First-principles data

ordered Ta0.25Nb0.75B in Cm, no. 8; DFT-r2SCAN; average nearest-neighbor distance around B (CN = 2) 1.886 Å
ordered Sn0.25Ge0.75O2 in Immm, no. 71; HSE06+BSE; 589 nm refractive index with excitonic contributions included 2.021
NaNiO2 in P21/c; DFT-r2SCAN; largest atomic spin magnetic moment 0.865 Bohr magnetons; vs observed: NaNiO2 (monoclinic Jahn-Teller distorted layered structure, C2/m): ordered moment = 1 μB (powder, for Ni, neutron diffraction)
ZrTiPtS6 in P3m1; r2SCAN+D3(BJ); calculated density 4.807 g/cm³; average nearest-neighbor distance ⟨dNN⟩ 2.457 Å; lattice constant a 3.544 Å; c 16.72 Å; average of the 6 shortest interatomic distances from the Pt site 2.386 Å
WAlS4 in Cmmm, no. 65; optB88-vdW; mean atomic volume 19.3 Å³/atom
Ag2GaBSe4 in I-4; PET-OMAD-S (machine-learned potential); lowest ω_opt(Γ) (< 0 if imaginary) 24.75 1/cm; Tr(κL)/3 at 300 K 0.966 W/(m·K); phonon thermal conductivity perpendicular to the c-axis at 300 K 1.033 W/(m·K); κL along the c axis at 300 K 0.833 W/(m·K); directionally averaged lattice thermal conductivity at 300 K without isotope scattering 0.975 W/(m·K)
ordered Rb0.5K0.5AgSe in P-3m1, no. 164; DFT-r2SCAN; lattice constant a 4.550 Å; c 9.529 Å; calculated density 4.843 g/cm³; average nearest-neighbor distance ⟨dNN⟩ 2.932 Å
Co4Ni2Pt3 in C2/m, no. 12; DFT-r2SCAN; mean atomic volume 12.6 Å³/atom
Cd4Zn2Al in I4/mmm, no. 139; DFT-PBEsol (remark: without LO-TO splitting); ω_max(Γ) 248 1/cm
V4SiSe8 in F-43m; DFT-PBEsol (remark: without LO-TO splitting); ω_max(Γ) 377 1/cm
LaHTeS in Pm, no. 6; DFT-PBEsol; calculated band-gap energy 1.75 eV
calcium orthostannate (Ca2SnO4) in Pbam, no. 55; DFT-PBEsol (remark: without LO-TO splitting); ω_max(Γ) 600 1/cm
ordered AlP0.5As0.25Sb0.25 in I-4, no. 82; PET-OMat-S (machine-learned potential); formation energy per atom -0.44 eV/atom
MoSi2-type Au2Al in I4/mmm; DFT-HSE06; mean atomic volume 16.4 Å³/atom
LiNbS3 in R3c; DFT-r2SCAN; lowest ω_opt(Γ) (< 0 if imaginary) 85.23 1/cm
InGaNBi in P3m1, no. 156; r2SCAN+SOC; mean density of states in a window of roughly ±0.2 eV centred on EF 0.232 states/eV per atom
In7Sn2 in P-31m, no. 162, +1.6% biaxial strain in the (11-20) plane, other dimensions held; DFT-r2SCAN; lowest ω_opt(Γ) (< 0 if imaginary) 25.64 1/cm
Pd5Ag4 in I4/mmm, no. 139; DFT-PBEsol; mean atomic volume 15.4 Å³/atom
chalcopyrite copper aluminum diselenide; PET-OMat-S (machine-learned potential); mean atomic volume 22.2 Å³/atom; vs observed: volume = 21.54 Å³/atom (diffraction)
AgAlO2 in P3m1; DFT-PBEsol; formation energy per atom -1.94 eV/atom
LaYCuZn in P4mm; N12; lowest ω_opt(Γ) (< 0 if imaginary) 96.09 1/cm
titanium monosilicide (TiSi) in P4/mmm, no. 123, on the lattice of TiAl; DFT-r2SCAN; mean magnitude of the group velocity on the Fermi surface 4.711 10⁵ m/s
LaPt4Al3 in R-3m, no. 166, +1.5% biaxial strain in the (11-20) plane; PET-OMat-S (machine-learned potential); lowest ω_opt(Γ) (< 0 if imaginary) 58.42 1/cm
Al2B2P3As in P3m1; DFT-HSE06; calculated band-gap energy 0.68 eV
iridium monoboride (IrB) in P4/nmm, no. 129; AM05; mean atomic volume 10.5 Å³/atom
NbGe2 in I4/mmm; DFT-HSE06; mean atomic volume 16.1 Å³/atom
YBS3 in C2/m, +2.25% biaxial strain in the (001) plane, other dimensions held; DD-RSH-CAM; calculated band-gap energy 2.65 eV
strontium metaniobate (SrNb2O6) in Pbam, no. 55; DFT-HSE06; mean atomic volume 13.3 Å³/atom; vs observed: SrNb2O6 (P21/c): volume = 13.18 Å³/atom (diffraction)
CsRb2MnO4 in I-4, on the lattice of CsRb2ReO4; HLE17; net spin moment 0.25 μB/atom
CaPb2Br5Cl in Cm, no. 8; DFT-PBEsol (remark: without LO-TO splitting); ω_max(Γ) 223 1/cm
W2CrSe4Te2 in P3m1, no. 156; DFT (LDA) (remark: not the ground state; doubtful: it includes the strain energy of another functional's geometry); formation energy per atom -0.35 eV/atom
ZnSnAsSb in R3m, no. 160; SevenNet-l3i5 (machine-learned potential); second-order elastic constant C44 8.66 GPa; ν (Hill average) 0.362; isotropic aggregate VP 3.462 km/s; S-wave velocity of the polycrystalline material 1.612 km/s; Debye temperature (elastic) 175.7 K